DFT results

r2SCAN+rVV10 run on 2H-WSe₂ (P6₃/mmc, hexagonal) (remark: without LO-TO splitting) finished: highest zone-center phonon frequency = 309 cm⁻¹ [experimental value: highest zone-centre phonon = 310 cm⁻¹ (resonant Raman scattering)]